Relaxed structures from a DFT study of Bi on Se's site in GeSe2 (I-42d)

They can include metastable forms and reference structures, such as a clean host or a free molecule. Learned potentials proposed many of the starting structures, and made any amorphous part.

A periodic cell (BiGe16Se31, net moment 1 μB), relaxed in HSE06:
48
Lattice="-11.5864 0 0 0 -11.5864 0 -5.7932 -5.7932 9.6418" pbc="T T T"
Ge -5.825 -11.572 0.003
Ge -0.007 -5.79 0.008
Se -1.452 -1.501 1.103
Se -4.404 -10.141 1.231
Se -7.235 -7.23 1.218
Se -1.39 -7.233 1.244
Se -10.156 -4.338 1.196
Se -4.386 -4.348 1.207
Se -7.246 -1.475 1.167
Bi -9.64 -10.319 1.359
Ge -11.471 -8.64 2.435
Ge -5.79 -8.647 2.433
Ge -11.63 -2.902 2.356
Ge -5.812 -2.899 2.411
Se -4.351 -13.058 3.594
Se -10.203 -13.039 3.592
Se -13.001 -10.073 3.573
Se -4.317 -7.253 3.624
Se -13.046 -4.327 3.6
Se -7.29 -4.302 3.604
Se -7.232 -10.014 3.727
Se -10.195 -7.14 3.781
Ge -8.721 -14.445 4.811
Ge -14.466 -8.718 4.806
Ge -2.908 -2.905 4.806
Ge -8.727 -8.579 4.909
Se -13.053 -13.06 6.012
Se -7.278 -13.005 5.997
Se -4.321 -10.174 5.999
Se -10.134 -10.121 6.027
Se -13.038 -7.25 5.984
Se -4.342 -4.344 6.011
Se -7.262 -7.204 6.119
Se -10.136 -4.294 6.05
Ge -14.485 -11.618 7.211
Ge -8.7 -11.57 7.224
Ge -14.531 -5.868 7.165
Ge -8.691 -5.715 7.268
Se -16.019 -7.316 8.248
Se -13.116 -15.996 8.417
Se -15.958 -13.022 8.427
Se -10.137 -13.006 8.438
Se -13.06 -10.178 8.427
Se -7.238 -10.161 8.425
Se -10.147 -7.166 8.441
Se -7.217 -15.94 8.489
Ge -11.599 -11.585 9.631
Ge -17.323 -5.844 9.608

A periodic cell (BiGe16Se31, charge -1), relaxed in HSE06:
48
Lattice="-11.5864 0 0 0 -11.5864 0 -5.7932 -5.7932 9.6418" pbc="T T T"
Ge -11.581 -6.01 0.139
Bi -9.774 -9.891 1.052
Se -1.402 -1.498 1.105
Se -4.392 -10.125 1.167
Se -7.199 -7.194 1.195
Se -10.173 -4.415 1.201
Se -4.358 -4.331 1.183
Se -7.237 -1.423 1.187
Se -1.538 -7.13 1.486
Ge -5.782 -8.649 2.39
Ge -11.591 -2.915 2.355
Ge -5.786 -2.878 2.375
Ge -11.621 -8.665 2.505
Se -10.141 -13.044 3.542
Se -4.355 -13.044 3.594
Se -7.236 -10.051 3.629
Se -4.32 -7.241 3.562
Se -13.047 -4.283 3.611
Se -7.245 -4.308 3.563
Se -13.051 -10.134 3.678
Se -10.225 -7.212 3.819
Ge -14.469 -14.43 4.833
Ge -2.957 -8.725 4.816
Ge -8.691 -2.878 4.77
Ge -8.697 -8.64 4.869
Se -7.253 -13.044 5.983
Se -4.435 -10.106 5.974
Se -13.077 -7.256 5.952
Se -10.114 -4.301 6.003
Se -4.331 -4.339 5.965
Se -13.141 -12.957 6.063
Se -10.07 -10.163 6.054
Se -7.258 -7.249 6.099
Ge -14.526 -5.844 7.144
Ge -8.648 -11.621 7.247
Ge -8.701 -5.752 7.231
Ge -14.688 -11.601 7.347
Se -13.05 -15.987 8.336
Se -13.009 -10.14 8.337
Se -15.981 -7.291 8.272
Se -7.215 -15.98 8.434
Se -7.075 -10.326 8.435
Se -10.19 -7.202 8.373
Se -10.122 -13.011 8.459
Se -15.83 -13.332 8.799
Ge -11.596 -11.532 9.581
Ge -17.294 -5.813 9.609
Ge -11.609 -5.787 9.606

A periodic cell (BiGe16Se31, charge +2, net moment 1 μB), relaxed in HSE06:
48
Lattice="-11.5864 0 0 0 -11.5864 0 -5.7932 -5.7932 9.6418" pbc="T T T"
Ge -5.696 -5.743 0.04
Ge -0.151 -5.764 0.093
Ge -0.114 -11.269 0.18
Se -6.976 -1.581 0.964
Se -1.583 -1.335 1.097
Se -4.215 -10.107 1.214
Se -10.298 -4.273 1.236
Se -4.263 -4.297 1.247
Se -7.096 -7.202 1.28
Se -1.643 -7 1.451
Bi -8.976 -11.018 1.562
Ge -12.129 -9.056 1.941
Ge -11.751 -2.762 2.309
Ge -5.649 -8.667 2.425
Ge -5.68 -2.905 2.503
Se -9.82 -8.357 2.577
Se -7.342 -4.245 3.493
Se -10.279 -12.886 3.573
Se -4.363 -12.982 3.714
Se -6.97 -10.257 3.702
Se -4.318 -7.263 3.75
Se -13.021 -4.179 3.692
Se -13.164 -10.167 3.776
Ge -8.71 -14.358 4.719
Ge -8.719 -8.865 4.675
Ge -14.509 -14.412 4.923
Ge -14.484 -8.667 5.008
Se -7.388 -7.193 5.686
Se -10.161 -4.287 5.824
Se -7.311 -12.923 5.942
Se -10.194 -10.137 5.973
Se -13.035 -7.153 6.127
Se -4.351 -4.298 6.104
Se -13.132 -13.017 6.219
Se -4.352 -9.995 6.322
Ge -8.689 -5.708 7.022
Ge -8.737 -11.538 7.23
Ge -14.539 -5.766 7.299
Ge -14.557 -11.577 7.429
Se -7.262 -15.871 8.245
Se -10.145 -7.11 8.238
Se -10.159 -12.993 8.396
Se -7.291 -10.118 8.419
Se -16.06 -13.013 8.585
Se -13.06 -10.158 8.588
Se -13.203 -15.883 8.729
Se -15.932 -7.076 8.664
Ge -11.418 -17.275 9.59

A periodic cell (BiGe16Se31, charge +3), relaxed in DD-RSH-CAM:
48
Lattice="-11.5864 0 0 0 -11.5864 0 -5.7932 -5.7932 9.6418" pbc="T T T"
Ge -0.109 -5.826 0.033
Ge -5.682 -5.744 0.037
Ge -0.488 -11.119 0.245
Se -6.914 -1.574 0.922
Se -1.715 -1.381 1.092
Se -1.576 -7.264 1.237
Se -10.324 -4.295 1.207
Se -4.244 -4.292 1.236
Se -4.182 -10.122 1.275
Se -7.053 -7.205 1.304
Bi -8.728 -11.129 1.654
Ge -11.988 -9.147 2.03
Ge -11.79 -2.785 2.259
Ge -5.59 -8.63 2.462
Se -9.759 -8.343 2.522
Ge -5.677 -2.943 2.518
Se -7.397 -4.249 3.436
Se -10.301 -12.911 3.512
Se -13.073 -4.201 3.634
Se -4.411 -12.998 3.748
Se -13.112 -10.172 3.829
Se -6.9 -10.223 3.764
Se -4.261 -7.2 3.755
Ge -8.76 -14.383 4.69
Ge -8.726 -8.881 4.665
Ge -14.515 -14.422 4.912
Ge -14.472 -8.626 5.022
Se -7.407 -7.174 5.614
Se -10.239 -4.312 5.743
Se -7.345 -12.937 5.879
Se -10.196 -10.14 5.973
Se -4.379 -4.268 6.133
Se -13.093 -13.056 6.183
Se -4.308 -10.027 6.279
Se -13.127 -7.174 6.349
Ge -8.746 -5.709 6.928
Ge -8.748 -11.573 7.211
Ge -14.498 -11.589 7.394
Ge -14.57 -5.637 7.414
Se -7.402 -15.786 8.148
Se -10.125 -7.115 8.21
Se -10.175 -13.01 8.389
Se -7.289 -10.178 8.411
Se -15.987 -13.031 8.541
Se -13.03 -10.164 8.57
Se -13.134 -15.823 8.798
Se -16.008 -6.695 9.045
Ge -11.342 -17.243 9.565

A periodic cell (BiGe16Se31, charge +2, net moment 1 μB), relaxed in DD-RSH-CAM:
48
Lattice="-11.5864 0 0 0 -11.5864 0 -5.7932 -5.7932 9.6418" pbc="T T T"
Ge -5.7 -5.744 0.048
Ge -0.154 -5.765 0.094
Ge -0.123 -11.261 0.185
Se -6.976 -1.578 0.966
Se -1.585 -1.332 1.099
Se -4.217 -10.108 1.216
Se -10.299 -4.27 1.229
Se -4.257 -4.302 1.249
Se -7.096 -7.21 1.281
Se -1.647 -7.007 1.446
Bi -8.973 -11.023 1.554
Ge -12.126 -9.054 1.952
Ge -11.754 -2.764 2.303
Ge -5.648 -8.668 2.43
Ge -5.681 -2.907 2.495
Se -9.813 -8.372 2.568
Se -7.345 -4.237 3.49
Se -10.269 -12.896 3.556
Se -4.372 -12.984 3.715
Se -6.979 -10.248 3.697
Se -13.023 -4.174 3.693
Se -13.163 -10.167 3.779
Se -4.315 -7.265 3.751
Ge -8.711 -14.359 4.726
Ge -8.723 -8.867 4.672
Ge -14.512 -14.409 4.926
Ge -14.484 -8.668 5.012
Se -7.386 -7.195 5.675
Se -10.162 -4.288 5.828
Se -7.309 -12.92 5.939
Se -10.193 -10.144 5.971
Se -13.032 -7.156 6.127
Se -4.351 -4.298 6.107
Se -13.13 -13.015 6.218
Se -4.352 -9.996 6.323
Ge -8.683 -5.71 7.016
Ge -8.735 -11.539 7.23
Ge -14.534 -5.766 7.297
Ge -14.556 -11.575 7.428
Se -7.26 -15.865 8.24
Se -10.142 -7.101 8.242
Se -10.165 -12.986 8.396
Se -7.288 -10.119 8.417
Se -16.056 -13.006 8.59
Se -13.062 -10.163 8.595
Se -13.208 -15.89 8.732
Se -15.923 -7.057 8.681
Ge -11.423 -17.273 9.593

A periodic cell (BiGe16Se31, charge +1), relaxed in DD-RSH-CAM:
48
Lattice="-11.5864 0 0 0 -11.5864 0 -5.7932 -5.7932 9.6418" pbc="T T T"
Ge -5.903 -11.497 0.08
Se -1.544 -1.502 1.095
Se -4.426 -10.107 1.249
Se -1.272 -7.339 1.173
Se -7.189 -7.18 1.235
Se -4.337 -4.356 1.2
Se -10.191 -4.305 1.188
Se -7.193 -1.567 1.158
Bi -9.563 -10.85 1.56
Ge -11.727 -2.926 2.316
Ge -11.332 -8.724 2.373
Ge -5.749 -2.943 2.439
Ge -5.749 -8.572 2.466
Se -4.337 -13.072 3.633
Se -10.359 -12.989 3.606
Se -12.93 -10.058 3.559
Se -4.237 -7.199 3.623
Se -13.04 -4.365 3.63
Se -7.335 -4.279 3.568
Se -10.149 -7.143 3.687
Se -7.174 -9.955 3.754
Ge -8.693 -14.354 4.755
Ge -14.377 -8.665 4.788
Ge -14.486 -2.931 4.834
Ge -8.723 -8.543 4.899
Se -7.269 -12.921 5.942
Se -4.208 -10.185 5.924
Se -10.122 -10.098 5.999
Se -13.023 -7.164 6.044
Se -4.373 -4.339 6.03
Se -10.124 -4.207 5.979
Se -13.024 -13.142 6.064
Se -7.311 -7.165 6.152
Ge -14.416 -11.614 7.199
Ge -8.695 -11.533 7.218
Ge -14.644 -5.908 7.199
Ge -8.711 -5.621 7.249
Se -16.124 -7.443 8.142
Se -15.926 -12.995 8.38
Se -10.115 -12.996 8.41
Se -13.019 -10.156 8.415
Se -7.226 -10.144 8.425
Se -10.29 -7.003 8.357
Se -7.183 -15.93 8.51
Se -13.542 -16.007 8.799
Ge -5.785 -5.972 9.536
Ge -11.56 -11.567 9.61
Ge -5.777 -11.584 9.606

A periodic cell (BiGe16Se31, net moment 1 μB), relaxed in DD-RSH-CAM:
48
Lattice="-11.5864 0 0 0 -11.5864 0 -5.7932 -5.7932 9.6418" pbc="T T T"
Ge -0.007 -5.789 0
Se -1.443 -1.505 1.103
Se -4.417 -10.141 1.232
Se -7.223 -7.231 1.219
Se -1.381 -7.229 1.242
Se -10.167 -4.338 1.196
Se -4.398 -4.349 1.207
Se -7.235 -1.474 1.167
Bi -9.649 -10.318 1.357
Ge -11.477 -8.636 2.447
Ge -5.791 -8.647 2.441
Ge -11.63 -2.904 2.363
Ge -5.812 -2.898 2.416
Se -4.351 -13.056 3.594
Se -10.203 -13.039 3.592
Se -13.001 -10.08 3.574
Se -4.316 -7.251 3.624
Se -13.045 -4.33 3.601
Se -7.29 -4.302 3.602
Se -7.23 -10.017 3.729
Se -10.193 -7.137 3.782
Ge -8.721 -14.447 4.806
Ge -14.466 -8.718 4.798
Ge -2.907 -2.905 4.798
Ge -8.725 -8.579 4.903
Se -13.066 -13.06 6.013
Se -7.29 -13.004 5.997
Se -4.31 -10.173 5.999
Se -10.122 -10.12 6.026
Se -13.051 -7.251 5.984
Se -10.128 -4.294 6.049
Se -4.329 -4.344 6.01
Se -7.272 -7.204 6.12
Ge -14.486 -11.617 7.218
Ge -8.7 -11.569 7.232
Ge -14.531 -5.867 7.173
Ge -8.691 -5.714 7.273
Se -16.018 -7.319 8.246
Se -13.115 -15.995 8.416
Se -15.956 -13.024 8.428
Se -10.137 -13.008 8.437
Se -13.06 -10.177 8.429
Se -7.238 -10.157 8.425
Se -10.144 -7.167 8.441
Se -7.219 -15.937 8.489
Ge -11.618 -17.366 9.637
Ge -11.598 -11.586 9.625
Ge -17.328 -5.848 9.597

A periodic cell (BiGe16Se31, charge -1), relaxed in HSE06:
48
Lattice="-11.5864 0 0 0 -11.5864 0 -5.7932 -5.7932 9.6418" pbc="T T T"
Ge -11.609 -5.853 0.068
Se -1.435 -1.519 1.08
Bi -9.722 -10.076 1.155
Se -4.388 -10.144 1.192
Se -7.22 -7.238 1.2
Se -10.176 -4.357 1.211
Se -4.368 -4.354 1.208
Se -7.245 -1.435 1.201
Se -1.472 -7.157 1.363
Ge -11.55 -8.687 2.43
Ge -5.788 -8.673 2.413
Ge -11.602 -2.863 2.365
Ge -5.807 -2.896 2.392
Se -10.108 -13.008 3.519
Se -4.354 -13.052 3.587
Se -13.056 -10.104 3.619
Se -4.342 -7.256 3.606
Se -13.019 -4.276 3.632
Se -7.263 -4.309 3.594
Se -7.211 -10.059 3.691
Se -10.214 -7.207 3.776
Ge -2.905 -14.459 4.821
Ge -2.929 -8.727 4.811
Ge -8.731 -2.881 4.79
Ge -8.72 -8.636 4.867
Se -7.269 -13.059 6.004
Se -13.097 -13.013 6.049
Se -10.105 -10.171 6.024
Se -4.376 -10.154 6.023
Se -13.074 -7.251 5.959
Se -10.136 -4.318 6.023
Se -4.333 -4.334 6.003
Se -7.279 -7.248 6.096
Ge -8.676 -11.612 7.226
Ge -14.52 -5.847 7.172
Ge -14.547 -11.583 7.27
Ge -8.708 -5.757 7.253
Se -13.019 -16.003 8.346
Se -15.995 -7.289 8.268
Se -10.138 -13.02 8.441
Se -13.033 -10.155 8.426
Se -7.206 -10.218 8.427
Se -10.169 -7.229 8.415
Se -7.224 -15.987 8.453
Se -15.876 -13.07 8.572
Ge -11.588 -11.581 9.627
Ge -17.297 -5.812 9.637
Ge -11.598 -5.809 9.622

A periodic cell (BiGe16Se31, net moment 1 μB), relaxed in HSE06:
48
Lattice="-11.5864 0 0 0 -11.5864 0 -5.7932 -5.7932 9.6418" pbc="T T T"
Ge -0.044 -5.787 0.052
Bi -9.633 -10.059 1.137
Se -4.408 -10.149 1.188
Se -7.233 -7.219 1.239
Se -10.163 -4.358 1.223
Se -4.392 -4.358 1.217
Se -7.237 -1.464 1.187
Se -1.374 -1.447 1.156
Se -1.461 -7.177 1.303
Ge -5.811 -8.694 2.41
Ge -11.54 -8.634 2.431
Ge -11.59 -2.89 2.398
Ge -5.806 -2.899 2.417
Se -13.028 -10.124 3.549
Se -4.343 -13.063 3.601
Se -10.16 -13.039 3.617
Se -4.35 -7.311 3.627
Se -13.034 -4.305 3.617
Se -7.271 -4.295 3.623
Se -7.292 -10.062 3.656
Se -10.231 -7.168 3.797
Ge -8.704 -14.452 4.84
Ge -2.894 -8.771 4.788
Ge -2.908 -2.905 4.822
Ge -8.744 -8.617 4.882
Se -13.055 -7.288 5.938
Se -7.27 -13.024 6.045
Se -4.334 -10.197 6.007
Se -10.127 -10.147 6.043
Se -4.328 -4.371 6.008
Se -13.075 -13.065 6.055
Se -7.267 -7.245 6.076
Se -10.115 -4.313 6.066
Ge -14.515 -5.904 7.144
Ge -14.508 -11.623 7.245
Ge -8.693 -11.577 7.25
Ge -8.675 -5.758 7.255
Se -13.039 -16.045 8.336
Se -15.988 -7.34 8.259
Se -10.149 -13.002 8.449
Se -13.071 -10.175 8.44
Se -7.244 -10.152 8.447
Se -10.123 -7.219 8.427
Se -7.206 -15.974 8.46
Se -15.995 -13.024 8.46
Ge -11.606 -11.581 9.637
Ge -17.267 -5.831 9.589
Ge -11.592 -5.83 9.62

A periodic cell (BiGe16Se31, charge -1), relaxed in DD-RSH-CAM:
48
Lattice="-11.5864 0 0 0 -11.5864 0 -5.7932 -5.7932 9.6418" pbc="T T T"
Ge -11.605 -5.848 0.062
Se -1.432 -1.52 1.082
Bi -9.727 -10.078 1.153
Se -4.394 -10.145 1.194
Se -7.212 -7.24 1.204
Se -10.184 -4.352 1.214
Se -4.376 -4.356 1.207
Se -7.241 -1.433 1.198
Se -1.465 -7.15 1.357
Ge -11.553 -8.685 2.432
Ge -5.786 -8.675 2.419
Ge -11.604 -2.861 2.37
Ge -5.808 -2.893 2.39
Se -10.109 -13.012 3.525
Se -4.355 -13.055 3.587
Se -13.056 -10.105 3.619
Se -4.338 -7.262 3.608
Se -13.019 -4.275 3.633
Se -7.263 -4.305 3.589
Se -7.205 -10.058 3.699
Se -10.212 -7.213 3.778
Ge -2.907 -14.461 4.817
Ge -2.924 -8.727 4.812
Ge -8.73 -2.884 4.787
Ge -8.719 -8.639 4.865
Se -7.276 -13.061 6.004
Se -13.107 -13.012 6.05
Se -10.101 -10.173 6.023
Se -4.364 -10.153 6.03
Se -13.082 -7.251 5.966
Se -10.132 -4.319 6.017
Se -4.329 -4.333 6.002
Se -7.286 -7.246 6.095
Ge -8.678 -11.613 7.226
Ge -14.523 -5.843 7.175
Ge -14.541 -11.579 7.274
Ge -8.71 -5.756 7.251
Se -13.017 -16.006 8.345
Se -15.994 -7.286 8.267
Se -10.136 -13.022 8.44
Se -13.029 -10.159 8.431
Se -7.209 -10.22 8.426
Se -10.169 -7.224 8.413
Se -7.229 -15.989 8.451
Se -15.873 -13.06 8.562
Ge -11.584 -11.587 9.626
Ge -17.302 -5.814 9.632
Ge -11.597 -5.808 9.62

A periodic cell (BiGe16Se31, net moment 1 μB), relaxed in DD-RSH-CAM:
48
Lattice="-11.5864 0 0 0 -11.5864 0 -5.7932 -5.7932 9.6418" pbc="T T T"
Ge -5.811 -5.796 0.001
Ge -0.039 -5.778 0.037
Se -1.393 -1.458 1.141
Bi -9.638 -10.11 1.193
Se -4.416 -10.148 1.194
Se -7.236 -7.236 1.23
Se -10.163 -4.354 1.219
Se -4.4 -4.353 1.217
Se -7.229 -1.474 1.179
Se -1.433 -7.19 1.284
Ge -5.806 -8.686 2.421
Ge -11.534 -8.643 2.438
Ge -11.592 -2.882 2.387
Ge -5.807 -2.9 2.428
Se -13.034 -10.123 3.55
Se -4.346 -13.053 3.602
Se -10.165 -13.037 3.62
Se -4.343 -7.3 3.629
Se -13.027 -4.297 3.612
Se -7.272 -4.301 3.628
Se -7.271 -10.056 3.681
Se -10.222 -7.169 3.79
Ge -8.704 -14.449 4.836
Ge -2.896 -8.768 4.79
Ge -2.91 -2.903 4.811
Ge -8.741 -8.614 4.884
Se -13.052 -7.29 5.94
Se -7.274 -13.02 6.042
Se -10.124 -10.15 6.032
Se -4.33 -10.2 6.008
Se -4.322 -4.373 5.998
Se -13.084 -13.067 6.053
Se -7.273 -7.232 6.076
Se -10.12 -4.311 6.052
Ge -14.509 -5.9 7.141
Ge -14.508 -11.622 7.249
Ge -8.695 -11.575 7.25
Ge -8.683 -5.749 7.252
Se -15.992 -7.335 8.242
Se -13.056 -16.034 8.35
Se -7.248 -10.145 8.442
Se -10.122 -7.209 8.436
Se -7.205 -15.975 8.456
Se -15.986 -13.022 8.466
Se -10.145 -13.004 8.451
Se -13.073 -10.184 8.451
Ge -17.279 -5.842 9.58
Ge -11.599 -5.822 9.618
